Simulation summary

Q: What does GLLB-SC give for Ag2LiCl2Br (P3m1) (biaxial ε∥ = +3%, (0001) plane)?
A: The conduction-band effective mass is 0.33 m_0.

Q: What does PBE+U give for TlMnVF7 (Cmcm)?
A: The net magnetic moment μ is 0.60 μ_B/atom.

Task: estimate the PBEsol result for YSc2In2N5 (R-3m) (remark: without LO-TO splitting).
Answer: highest optical phonon frequency at Γ 598 cm^-1

Task: estimate the LDA result for Mo4SSe3Te4 (P3m1) (biaxial ε∥ = +0.8%, (0001) plane).
Answer: elastic strain energy 1.733 meV per atom and ⟨σ∥⟩ (tension positive) 1.577 GPa

Task: estimate the MEAM (force field) result for CoFe (R-3m) (under 7.5 GPa).
Answer: average volume per atom 11.1 Å^3/atom
In experiments on CoFe (Pm-3m) at ambient pressure, the volume is 11.66 Å³/atom (diffraction).

Q: What does PBE give for LiScTaS4 (P2/m)?
A: The calculated band-gap energy is 0.00 eV.

Task: estimate the CHGNet 0.3.0 (machine-learned potential) result for L10 PtZn (under 6 GPa) (remark: doubtful: it relaxed to a cell whose proportions differ from the given one's by over 8%).
Answer: average volume per atom 14.3 Å^3/atom
When PtZn (P4/mmm) at ambient pressure is measured, the volume is 14.40 Å³/atom (diffraction).

Task: estimate the GLLB-SC result for antifluorite Na2Se (Fm-3m) (+2% biaxial strain in the (110) plane).
Answer: conduction-band effective mass 0.31 m_0

Task: estimate the PBEsol result for Cd3SSeTe (I4mm).
Answer: formation enthalpy -0.38 eV/atom

Task: estimate the AM05 result for Zr2Ti3N5 (R-3m) (biaxial ε∥ = -0.5%, (0001) plane).
Answer: average volume per atom 10.3 Å^3/atom

Task: estimate the r2SCAN result for Zr2CN (R-3m) (biaxial ε∥ = -1.5%, (0001) plane).
Answer: near-Fermi-level density of states (DOS, window half-width ≈ 0.2 eV) 0.239 states/eV per atom and mean Fermi velocity ⟨vF⟩ 8.588 10⁵ m/s

Task: estimate the vdW-DF result for ZrPt3Se8 (P2/m) (+0.8% biaxial strain in the (001) plane) (remark: doubtful: it relaxed to a cell whose proportions differ from the given one's by over 8%).
Answer: elastic strain energy 1.193 meV per atom and ⟨σ∥⟩ (tension positive) 0.922 GPa

Q: What does SevenNet-l3i5+D3(BJ) (machine-learned potential) give for Au3AsSe3 (R3c)?
A: The bulk modulus K is 38 GPa.

Q: What does HSE03 give for SiSn (Pmm2)?
A: The calculated minimum direct band gap is 0.179 eV.

Task: estimate the PBEsol result for SrIn2Ag (P4/mmm).
Answer: average volume per atom 24.7 Å^3/atom

Q: What does r2SCAN give for tetragonal BaTiO3 (biaxial ε∥ = +2%, (001) plane)?
A: The elastic strain energy is 8.745 meV per atom and the ⟨σ∥⟩ (tension positive) is 5.403 GPa.

Q: What does PBE give for PdCo (P-3m1) (remark: not the ground state)?
A: The near-Fermi-level density of states (DOS, window half-width ≈ 0.4 eV) is 1.044 states/eV per atom and the highest spin moment of any atom is 1.909 μ_B.
In the lab, PdCo (phase not stated) shows an ordered moment of 2 μB (for Co, neutron diffraction).

Task: estimate the GFN1-xTB (tight binding) result for InGa5P6 (P3m1) (remark: without LO-TO splitting).
Answer: highest optical phonon frequency at Γ 368 cm^-1

Task: estimate the PBE result for wurtzite AlSb.
Answer: lowest ω_opt(Γ) (< 0 if imaginary) 47.37 cm^-1

Q: What does PBE give for WPt3 (I4/mmm) (biaxial ε∥ = -0.75%, (001) plane)?
A: The near-Fermi-level density of states (DOS, window half-width ≈ 0.2 eV) is 0.685 states/eV per atom, the mean Fermi velocity ⟨vF⟩ is 4.371 10⁵ m/s, the elastic strain energy is 1.819 meV per atom and the ⟨σ∥⟩ (tension positive) is -2.747 GPa.

Task: estimate the PBE result for TiC (P63/mmc).
Answer: average volume per atom 12.1 Å^3/atom
Experiment gives TiC (Fm-3m) a volume of 10.13 Å³/atom (diffraction).

Task: estimate the PBE result for antiperovskite Sc3InC.
Answer: longitudinal wave speed cL in a polycrystal 6.723 km s⁻¹, polycrystalline shear wave velocity 4.227 km s⁻¹ and Debye temperature ΘD from the average sound velocity 519.9 K

Q: What does PW91 give for cubic perovskite CsCdF3 (biaxial ε∥ = -2.4%, (001) plane) (remark: doubtful)?
A: The hole effective mass mh* harmonically averaged over directions is 0.916 m_0.

Q: What does revTPSS give for rock-salt TiN (Fm-3m) (+0.75% biaxial strain in the (001) plane)?
A: The average volume per atom is 9.7 Å^3/atom.
Experimentally, unstrained TiN (Fm-3m) has a volume of 9.51 Å³/atom (diffraction).

Q: What does LDA give for Ba2LaFe3O9 (P-3m1) (under 2.5 GPa)?
A: The cell length a is 5.402 Å, the c-axis lattice parameter is 6.585 Å, the density is 7.234 g cm⁻³, the average nearest-neighbor distance is 2.058 Å, the minimum distance from O to its nearest neighbors is 1.901 Å and the first-shell O bond distance (max.) is 1.917 Å.

Q: What does PBEsol give for ScInAlN3 (I4mm) ([110] axis strained uniaxially by +1%)?
A: The average volume per atom is 10.9 Å^3/atom.

Q: What does optB88-vdW give for GeSi2C2Sn (P3m1) (biaxial ε∥ = +2.25%, (0001) plane) (remark: doubtful)?
A: The near-Fermi-level density of states (DOS, window half-width ≈ 0.4 eV) is 0.087 states/eV per atom.

Q: What does WC give for InAlNSb (R3m)?
A: The near-Fermi-level density of states (DOS, window half-width ≈ 0.2 eV) is 0.248 states/eV per atom.

Q: What does PBEsol give for L12 ThRh3?
A: The bulk modulus K is 195 GPa.

Task: estimate the BLYP result for YCuSe2 (P21/c).
Answer: calculated minimum direct band gap 0.954 eV

Q: What does PBEsol give for CsRbSnBrI5 (Imm2)?
A: The calculated band-gap energy is 0.00 eV.

Task: estimate the rVV10 result for GeSb2Se4 (R-3m).
Answer: near-Fermi-level density of states (DOS, window half-width ≈ 0.2 eV) 0.227 states/eV per atom and total energy with respect to the I-4m2 structure 108.5 meV per atom